Simulation summary

| crystal | symmetry | case | functional | mean atomic volume [Å³/atom] | experiment |
|---|---|---|---|---|---|
| Nb$_{2}$NiBi | P2$_{1}$/m | -0.5% biaxial strain in the (010) plane | DFT (PBEsol) | 17.8 | - |
| nickel monosilicide (NiSi) | C2/m | - | N12 | 11.8 | NiSi (Pnma): volume 12.15 Å³/atom (diffraction) |
| TaRuCo$_{2}$ | P4/mmm | -1.2% uniaxial strain along [100] | BEEF-vdW | 13.1 | - |
| BaNaBiTe$_{3}$ | P2$_{1}$/m | - | PET-MAD-S 1.6 (machine-learned potential) | 35.5 | - |
| Co3NiAl2 | Cm | - | MACE-MPA-0 (machine-learned potential) | 11.7 | - |
| Ta$_{4}$IrCu$_{3}$Al$_{4}$ | Amm2 | at 10 GPa | PET-MAD-S 1.6 (machine-learned potential) | 13.9 | - |
| FeCoPd$_{6}$ | P4/mmm | at 5 GPa | MACE-MPA-0 (machine-learned potential) | 14.3 | - |
| Cd$_{3}$HgS$_{4}$ | Amm2 | +0.75% biaxial strain in the (010) plane | DFT (PBEsol) | 26.4 | - |